Calculated properties

Compound & Space group & System & Method & Volume [Å³/atom] & expt. \\
\hline
CsCl-type RhAl & - & - & LAK & 13.5 & - \\
Sc2InAlN4 & R3m, rhombohedral & - & DFT-PBE & 11.1 & - \\
rock-salt InSe & Fm-3m, cubic & - & WC & 25.3 & - \\
Ir3Cu & P-6m2, hexagonal & - & DFT-PBE & 14.1 & - \\
cubic InP & F-43m, cubic & -1.2% uniaxial strain along [110] & TPSS & 26.2 & unstrained InP (F-43m): volume 25.41 Å³/atom (diffraction) \\
beta-MoSi2 & P6422, hexagonal & - & PET-OMAD-S (machine-learned potential) & 13.2 & MoSi2 (I4/mmm): volume 13.42 Å³/atom (diffraction) \\
antifluorite Mg2Si & - & - & PET-OMat-S (machine-learned potential) & 21.5 & volume 21.22 Å³/atom (diffraction) \\
bcc K & - & at 2 GPa & PET-MAD-S 1.6 (machine-learned potential) & 53.7 & K (Im-3m) at ambient pressure: volume 72.23 Å³/atom (78 K, diffraction) \\
ringwoodite (Mg2SiO4) & - & - & DFT-PBE & 9.8 & volume 9.36 Å³/atom (diffraction) \\
CuZn & Fd-3m, cubic & - & r2SCAN+rVV10 & 12.4 & CuZn (Pm-3m): volume 12.77 Å³/atom (diffraction) \\
GaBAs2 & P-4m2 & -3.6% uniaxial strain along [110] & DFT-PBEsol & 17.6 & - \\
rock-salt BaTe & - & at 1 GPa & PBE+D4 & 41.5 & BaTe (Fm-3m) at ambient pressure: volume 42.62 Å³/atom (diffraction) \\